compound, space group, case, theory, cell volume per atom [Å³/atom], measured
ordered HgS₀.₅Se₀.₅, P3m1, under biaxial strain of -3% in the (0001) plane, Stillinger-Weber (force field), 26, -
Cr₃LiMn₂O₈, R3̄m, -, PBE+U, 11, -
zinc-blende magnesium selenide, -, -, DFT (PBE), 27, -
ordered In₀.₂Ga₀.₈As, R3m, -, DFT (PBE), 25, -
BiCs₂F₆Hg, Fm3̄m, -, PET-MAD-S 1.6 (machine-learned potential), 22, -
ordered CdSe₀.₅Te₀.₅, P3m1, -, LAK, 34, -
Mg3ZnO4, Cmmm, -, DFT-LDA, 9, -
palladium ditelluride (PdTe₂), P3̄m1, -, optB88-vdW, 26, "volume = 23.90 Å³/atom (113 K, diffraction)"
baddeleyite (zirconium(IV) oxide), -, +1.2% uniaxial strain parallel to [100], DFT (PBEsol), 12, unstrained ZrO2 (P21/c): volume = 11.74 Å³/atom (diffraction)
PdSn₄, Ccce, -, DFT-LDA, 23, volume = 23.55 Å³/atom (diffraction)
HfNb₂O₈V, Cmmm, -0.8% uniaxial strain parallel to [001], DFT (PBEsol), 11, -
Li4NiPdAs4, C2/m, -, DFT (PBEsol), 17, -
GeHf₂O₆, P3̄m1, -, DFT (PBEsol), 10, -
AsKO₄Tl₂, I4̄2m, -, DFT (PBEsol), 19, -
AuCu₂Sn, Pmmn, -, DFT (PBE), 16, -
N₂OZr₂, I4/mmm, pressurized to 4.5 GPa, DFT (PBEsol), 17, -
Ga₃O₁₂Sc₃W, R3, -, revTPSS, 11, -
IPPbSr, Pmm2, -, PBE+D3(BJ), 43, -
InGaAlP3, P3m1, +2% biaxial strain in the (0001) plane, DFT (PBEsol), 23, -
L12 Au₃Pd, -, -3% uniaxial strain parallel to [001], EAM (force field), 16, -
IrMo₂O₈V, Imm2, pressurized to 10 GPa, r2SCAN meta-GGA, 10, -
AuKLi₂O₂, I4mm, -, SevenNet-0 (machine-learned potential), 15, -
CuAu-ordered Ga₀.₅In₀.₅P, P4̄m2, -, MACE-MPA-0 (machine-learned potential), 24, -
ordered W₀.₅Mo₀.₅O₃, Cmm2, +1.5% uniaxial strain parallel to [001], r2SCAN meta-GGA, 14, -
MnNiTe2, R-3m, -, DFT (PBEsol), 20, -
4H-metallic silver, -, initial structure: P63/mmc, GFN1-xTB (tight binding), 19, volume = 18.04 Å³/atom (diffraction)
Ge₄NiPd₂Pt, Pm, under biaxial strain of -4.5% in the (001) plane, DFT (PBEsol), 15, -
NiP₅Pd₄Sr₄, Cmcm, -, DFT (PBE), 20, -
Ge5SiC2, R3m, +2% biaxial strain in the (0001) plane, GFN1-xTB (tight binding), 19, -
CoCu3Al5, P2/m, at 4 GPa, EAM (force field), 16, -
WC-type niobium(III) nitride, -, -, vdW-DF-cx, 11, volume = 10.44 Å³/atom (diffraction)
CaZn₅, P6/mmm, -, MACE-MPA-0 (machine-learned potential), 18, -